Calculated properties

- Pb$_{2}$Bi$_{2}$S$_{3}$Po$_{2}$ (space group P$\bar{3}$m1), $\mathrm{V_{S}}^{0}$ defect (next to 3 Bi and 3 Pb), 36-atom supercell: HSE06 calculated widest gap in the density of states around E$_{F}$ 0.378 eV, calculated highest occupied to lowest unoccupied eigenvalue gap 0.301 eV
- MgZnO$_{2}$ (space group Cmmm), $\mathrm{V_{O}}^{0}$ defect (site 3 of 4), 24-atom supercell: r2SCAN+D3(BJ)-ATM calculated widest gap in the density of states around E$_{F}$ 1.462 eV, calculated highest occupied to lowest unoccupied eigenvalue gap 1.462 eV [expt.: MgZnO2 (alloy, P63mc): band gap = 4.5 eV (film)]
- chalcopyrite cadmium silicon arsenide, $\mathrm{Hf_{Cd}}$ defect, 1/10 substitution: r2SCAN+D3(BJ) calculated widest gap in the density of states around E$_{F}$ 0.807 eV, calculated highest occupied to lowest unoccupied eigenvalue gap 0.110 eV [expt.: undoped CdSiAs2 (chalcopyrite, I-42d): band gap = 1.6 eV (298 K)]
- HfGeO4 (space group I41/amd): r2SCAN+D3(BJ)-ATM calculated widest gap in the density of states around E$_{F}$ 5.089 eV, calculated highest occupied to lowest unoccupied eigenvalue gap 5.089 eV
- Cs$_{2}$CaSe$_{2}$ (space group C2/c), $\mathrm{P_{Se}}$ defect, 1/12 substitution: HSE06 calculated widest gap in the density of states around E$_{F}$ 1.561 eV, calculated highest occupied to lowest unoccupied eigenvalue gap 1.561 eV, net magnetic moment of the simulation cell (spin only) 1 Bohr magnetons
- orthorhombic MnWO₄ (manganese tungstate) (space group Cmcm, No. 63), neutral W self-interstitial, 36-atom cell: DSH (remark: not the ground state) calculated widest gap in the density of states around E$_{F}$ 2.919 eV, calculated highest occupied to lowest unoccupied eigenvalue gap 2.919 eV, net magnetic moment of the simulation cell (spin only) 30 Bohr magnetons, largest single-site spin moment (m$_{max}$) 4.487 Bohr magnetons
- Cs2Hg3Sn2S8 (space group P-1), Bi substituting for Hg (3-fold site), 1 in 6: HSE06 calculated widest gap in the density of states around E$_{F}$ 1.893 eV, calculated highest occupied to lowest unoccupied eigenvalue gap 0.000 eV
- W$_{3}$MoSe$_{3}$Te$_{5}$ (space group Cm), $\mathrm{Bi_{Se}}$ defect (site 3 of 3), 1/6 substitution: M06-SX calculated widest gap in the density of states around E$_{F}$ 0.763 eV, calculated highest occupied to lowest unoccupied eigenvalue gap 0.000 eV
- CaO$_{4}$Cl$_{2}$, $\mathrm{V_{Ca}}^{0}$ defect in a sheet, 28-atom supercell: HSE06 calculated widest gap in the density of states around E$_{F}$ 3.959 eV, calculated highest occupied to lowest unoccupied eigenvalue gap 0.000 eV, net magnetic moment of the simulation cell (spin only) 2 Bohr magnetons, largest single-site spin moment (m$_{max}$) 0.080 Bohr magnetons
- Cu$_{2}$InGaO$_{4}$ (space group Imm2): HSE06 calculated widest gap in the density of states around E$_{F}$ 1.923 eV, calculated highest occupied to lowest unoccupied eigenvalue gap 1.923 eV
- trigonal silver fulminate (AgNCO), $\mathrm{Se_{O}}$ defect, 1/6 substitution: PBEsol0 calculated widest gap in the density of states around E$_{F}$ 3.830 eV, calculated highest occupied to lowest unoccupied eigenvalue gap 3.830 eV
- Sn$_{6}$SiO$_{8}$ (space group F$\bar{4}$3m), $\mathrm{Ge_{Sn}}$ defect, 4.17% Ge doping: HSE06 (remark: doubtful: the cells may differ in a second way, such as a distortion that only some of them made, so their differences needn't come from the stated change) calculated widest gap in the density of states around E$_{F}$ 2.173 eV, calculated highest occupied to lowest unoccupied eigenvalue gap 2.173 eV
- cubic rubidium nickel fluoride, $\mathrm{Fe_{Ni}}$ defect, 1/6 substitution: SOGGA11-X (remark: doubtful) calculated widest gap in the density of states around E$_{F}$ 4.973 eV
- Cs$_{2}$ZrBr$_{5}$I (space group I4mm): HSE06 calculated widest gap in the density of states around E$_{F}$ 3.341 eV, calculated highest occupied to lowest unoccupied eigenvalue gap 3.341 eV
- Cs$_{3}$Li$_{2}$Br$_{5}$ (space group Cm), $\mathrm{S_{Br}}$ defect (3-fold site), 1/15 substitution: LC-ωPBE (remark: doubtful) calculated widest gap in the density of states around E$_{F}$ 7.749 eV
- InGa$_{7}$Se$_{5}$S$_{3}$ (space group P3m1), $\mathrm{V_{S}}^{0}$ defect (site 2 of 3), 48-atom supercell: HSE06+D3(BJ) calculated widest gap in the density of states around E$_{F}$ 1.414 eV, calculated highest occupied to lowest unoccupied eigenvalue gap 1.414 eV
- InGaAl4As6 (space group P3m1), P substituting for As (site 1 of 6), 1 in 24: HSE06 calculated widest gap in the density of states around E$_{F}$ 1.384 eV, calculated highest occupied to lowest unoccupied eigenvalue gap 1.384 eV
- scheelite-type YVO4 (space group I41/a), Au substituting for V, 1 in 4: DD-r2SCANH (remark: doubtful) calculated widest gap in the density of states around E$_{F}$ 1.875 eV [expt.: undoped YVO4 (I41/amd): band gap = 3.8 eV]
- CaGa$_{4}$O$_{7}$ (space group C2/c): r2SCAN0 calculated widest gap in the density of states around E$_{F}$ 5.567 eV, calculated highest occupied to lowest unoccupied eigenvalue gap 5.567 eV
- Lu$_{2}$ZnO$_{4}$ (space group C2/m): LMBJ calculated widest gap in the density of states around E$_{F}$ 4.949 eV, calculated highest occupied to lowest unoccupied eigenvalue gap 4.949 eV
- ZnGa2SSe3 (space group P1), neutral Se vacancy (site 1 of 3), 35-atom cell: PBE0-1/3 calculated widest gap in the density of states around E$_{F}$ 3.822 eV, calculated highest occupied to lowest unoccupied eigenvalue gap 3.822 eV
- ScIn3S6 (space group P21/m), neutral S vacancy (site 1 of 6), 40-atom cell: HSE06 calculated widest gap in the density of states around E$_{F}$ 1.693 eV, calculated highest occupied to lowest unoccupied eigenvalue gap 1.693 eV
- Y$_{3}$ScIn$_{4}$N$_{8}$ (space group Cm), $\mathrm{O_{i}}^{0}$ defect, 32-atom supercell: r2SCANh calculated widest gap in the density of states around E$_{F}$ 2.240 eV, calculated highest occupied to lowest unoccupied eigenvalue gap 2.240 eV
- hexagonal mercuric oxide: MS-B86bl calculated widest gap in the density of states around E$_{F}$ 1.511 eV, calculated highest occupied to lowest unoccupied eigenvalue gap 1.511 eV [expt.: HgO (Pnma): band gap = 2.2 eV]
- SnPt3S8, sheet: HSE06 calculated widest gap in the density of states around E$_{F}$ 2.356 eV, calculated highest occupied to lowest unoccupied eigenvalue gap 2.356 eV
- KLaSiS$_{4}$ (space group P2$_{1}$): r2SCAN+rVV10 calculated widest gap in the density of states around E$_{F}$ 3.155 eV, calculated highest occupied to lowest unoccupied eigenvalue gap 3.155 eV
- Cd$_{2}$SSe (space group I2$_{1}$2$_{1}$2$_{1}$), $\mathrm{V_{Se}}^{0}$ defect (site 2 of 2), 32-atom supercell: DD-RSH-CAM calculated widest gap in the density of states around E$_{F}$ 2.236 eV, calculated highest occupied to lowest unoccupied eigenvalue gap 2.236 eV
- FrLuS$_{2}$ (space group P6$_{3}$/mmc), $\mathrm{Gd_{Lu}}$ defect, 1/8 substitution: DSH calculated widest gap in the density of states around E$_{F}$ 3.512 eV, calculated highest occupied to lowest unoccupied eigenvalue gap 3.512 eV, net magnetic moment of the simulation cell (spin only) 7 Bohr magnetons, largest single-site spin moment (m$_{max}$) 7.055 Bohr magnetons
- NaSnGaF$_{6}$ (space group P312), $\mathrm{V_{F}}^{0}$ defect, 27-atom supercell: DD-RSH-CAM (remark: doubtful) calculated widest gap in the density of states around E$_{F}$ 3.695 eV
- Mn$_{2}$FeC$_{6}$N$_{6}$ (space group P$\bar{3}$1m): optB88-vdW calculated widest gap in the density of states around E$_{F}$ 1.936 eV, calculated highest occupied to lowest unoccupied eigenvalue gap 1.936 eV
- rock-salt strontium sulfide (space group Fm$\bar{3}$m), $\mathrm{H_{i}}^{0}$ defect, 32-atom supercell: PBEsol calculated widest gap in the density of states around E$_{F}$ 1.044 eV, calculated highest occupied to lowest unoccupied eigenvalue gap 0.546 eV [expt.: undoped SrS (Fm-3m): band gap = 4.1 eV]
- MgBiO$_{3}$ (space group R3): HSE06 calculated widest gap in the density of states around E$_{F}$ 2.160 eV, calculated highest occupied to lowest unoccupied eigenvalue gap 2.160 eV